{"compound": "Se2S", "space_group": "P1, triclinic", "system": "-2.4% biaxial strain in the (001) plane", "method": "r2SCAN+D3(BJ)", "remark": "doubtful", "hole mass (harmonic mean over directions) [m_e]": 0.942}
{"compound": "AlGa4NP4", "space_group": "P1, triclinic", "system": "-2.4% biaxial strain in the (001) plane", "method": "PBEsol", "hole mass (harmonic mean over directions) [m_e]": 0.331, "energy relative to the unstrained cell [meV/atom]": 12.45, "mean in-plane stress, positive in tension [GPa]": -4.688}
{"compound": "RaPtCl6", "space_group": "R-3m, rhombohedral", "method": "PBEsol", "remark": "doubtful", "hole mass (harmonic mean over directions) [m_e]": 2.951}
{"compound": "CSe2", "space_group": "Pa-3", "method": "GLLB-SC", "hole mass (harmonic mean over directions) [m_e]": 1.260}
{"compound": "ordered Sc0.25In0.25Al0.5N", "space_group": "C2/m, monoclinic", "method": "r2SCAN", "remark": "doubtful: two programs disagree under PBEsol", "hole mass (harmonic mean over directions) [m_e]": 0.571}
{"compound": "MgSiSbAs", "space_group": "I2_12_12_1, orthorhombic", "method": "TASK", "hole mass (harmonic mean over directions) [m_e]": 0.273}
{"compound": "carbon dioxide-III", "system": "at 4 GPa", "method": "rev-vdW-DF2", "hole mass (harmonic mean over directions) [m_e]": 2.257}
{"compound": "C8H6N2O2Se4", "space_group": "P-1", "method": "rVV10", "hole mass (harmonic mean over directions) [m_e]": 0.399}
{"compound": "Tl2VSCl5", "space_group": "I4mm", "method": "LAK", "hole mass (harmonic mean over directions) [m_e]": 1.939}
{"compound": "SrPbTeO6", "space_group": "P312, trigonal", "method": "PBEsol", "hole mass (harmonic mean over directions) [m_e]": 4.255, "shear modulus (Hill average) [GPa]": 38.99, "Young's modulus (Hill average) [GPa]": 101.7, "elastic constant C11 [GPa]": 188.2, "elastic constant C12 [GPa]": 100.4}
{"compound": "orthorhombic perovskite lead zirconate", "space_group": "Pbam, orthorhombic", "system": "+3% biaxial strain in the (001) plane", "method": "rev-vdW-DF2", "hole mass (harmonic mean over directions) [m_e]": 0.660}
{"compound": "nickel orthosilicate spinel", "system": "-1.5% uniaxial strain along [111]", "method": "mBJ", "hole mass (harmonic mean over directions) [m_e]": 1.596, "largest spin moment on one atom [μB]": 1.780, "measured": "unstrained Ni2SiO4 (Pnma): ordered moment 2.03 μB (for Ni, 2 K, neutron powder diffraction)"}
{"compound": "CsAgAu2Se2", "space_group": "C2/m, monoclinic", "system": "-0.8% biaxial strain in the (001) plane", "method": "PBEsol", "hole mass (harmonic mean over directions) [m_e]": 0.411, "energy relative to the unstrained cell [meV/atom]": 0.254, "mean in-plane stress, positive in tension [GPa]": -0.168}
{"compound": "Zn2SnSiP4", "space_group": "I-4", "method": "LDA", "hole mass (harmonic mean over directions) [m_e]": 0.226, "shear modulus (Hill average) [GPa]": 48.53, "Young's modulus (Hill average) [GPa]": 123.1, "elastic constant C11 [GPa]": 132.9, "elastic constant C12 [GPa]": 65.60}
{"compound": "LuAl2CNO", "space_group": "R-3m, rhombohedral", "method": "r2SCAN", "hole mass (harmonic mean over directions) [m_e]": 0.441}
{"compound": "C10H6Br6N2O2", "space_group": "P-1", "method": "HSE06+D3(BJ)", "remark": "doubtful", "hole mass (harmonic mean over directions) [m_e]": 2.522}